First-principles data

formula	space group	case	method	remark	result	measured
BaMn2PAs	I4mm, No. 107	-	PBEsol	-	total magnetic moment per atom 0.59 μB/atom	-
cobalt diselenide	C2/m, No. 12	(001) facet, 8.0 Å film	PBEsol	-	work function 4.83 eV	-
HCoO2	R-3m, No. 166	neutral Co-site vacancy, 64-atom cell	r2SCAN	doubtful: the cell's symmetry or starting geometry may have kept it from a lower structure	average outward movement of the atoms coordinating the defect site 0.129 Å; max. displacement of host atoms 0.180 Å	-
Fe3Pt2Ni7	P4/mmm, No. 123	Co incorporated on the Ni sublattice (next to 4 Fe and 8 Ni), 1 in 28	r2SCAN	-	near-Fermi-level density of states (DOS, window half-width ≈ 0.4 eV) 0.594 states/eV per atom; spin polarization P close to the Fermi level -58.01 %; M_tot per cell 64.2 μ_B; largest atomic spin magnetic moment 3.343 μ_B	-
Y4ZnSe3	Pm-3m, No. 221	Hg incorporated on the Zn sublattice, 1 in 4	r2SCAN	doubtful	substitutional energy -0.47 eV	-
MgHgO2	C2/c, No. 15	(001) facet, 10.7 Å film	r2SCAN	-	γ_surf 0.43 J/m²	-
TaNb3P4	Cm, No. 8	W incorporated on the Ta sublattice (site 2 of 2), 1 in 4	PBEsol	-	near-Fermi-level density of states (DOS, window half-width ≈ 0.4 eV) 0.267 states/eV per atom	-
Hf2NbCN2	I4mm, No. 107	(110) facet, 11.2 Å film	optB86b-vdW	doubtful: it includes the strain energy of another functional's geometry	γ_surf 1.86 J/m²	-
Ag3AsS3	R3c	-	PBEsol	-	volume per atom 20.5 Å3/atom	volume 21.03 Å³/atom (300 K, diffraction)
GdCo2B2	I4/mmm, No. 139	(100) facet, 8.8 Å film	mBEEF	doubtful	work function 4.32 eV	-
VWGeSi3	Amm2, No. 38	(010) facet, 4.5 Å film	PBEsol	-	near-Fermi-level density of states (DOS, window half-width ≈ 0.2 eV) 0.968 states/eV per atom	-
ScInAl6N8	P3m1, No. 156	neutral O interstitial, 48-atom cell	MGGAC	-	calculated widest band gap in the vicinity of the Fermi level 2.043 eV; calculated energy gap between occupied and unoccupied states 2.043 eV	-
BiSb3Te6	Imm2, No. 44	-	HSE06	doubtful: it includes the strain energy of another functional's geometry	ΔH_f 0.04 eV per atom	-
YAlNb2O8	C2, No. 5	-	HLE16	doubtful	directionally averaged hole effective mass (harmonic mean) 3.433 m0	-
Ca2MgZn4Al3	P-4m2, No. 115	neutral Zn antisite on the Al site (5-fold site), 30-atom cell	r2SCAN+D3(BJ)-ATM	-	near-Fermi-level density of states (DOS, window half-width ≈ 0.4 eV) 0.417 states/eV per atom	-
SrCuZn2Ga	Imm2, No. 44	(010) facet, 8.5 Å film	PBEsol	-	calculated band-gap energy 0.00 eV	-
Zr2Nb2Fe4As3P	Pm, No. 6	-	HSE06	doubtful: it includes the strain energy of another functional's geometry	ΔH_mix relative to ZrNbFe2P2 (Pmn21) and ZrNbFe2As2 (Pmn21) 6.282 meV per atom	-
Cd3ZnSeTe3	Pmm2, No. 25	-	r2SCAN	-	cell length a 4.473 Å; b-axis length 8.954 Å; lattice parameter c 6.362 Å	-
Cu3Sn	-	(111) slab, about 9 Å thick	PBEsol	-	work function 4.67 eV	-
NbPt2Pd6	C2/m, No. 12	(001) facet, 5.9 Å film	HISS	-	calculated band-gap energy 0.00 eV	-
MgGa3	Pm-3m	-	PET-OMAD-S (machine-learned potential)	-	ΔH_f -0.09 eV per atom	-
Sn4S4Se3Te	Pm	neutral Li interstitial, 24-atom cell, from the pure elements	r2SCAN	doubtful: it includes the strain energy of another functional's geometry	defect formation enthalpy ΔH_f -1.86 eV	-
Sr2Sn2Bi	-	(110) slab, about 9 Å thick (on the ordered crystal's own axes), with Cd for the outermost Sn	TM	-	work function 2.67 eV	-
hexagonal yttrium indium oxide	P63cm, No. 185	P incorporated on the O sublattice (site 3 of 4), 1 in 18	HSE06	-	substitutional energy 7.17 eV	-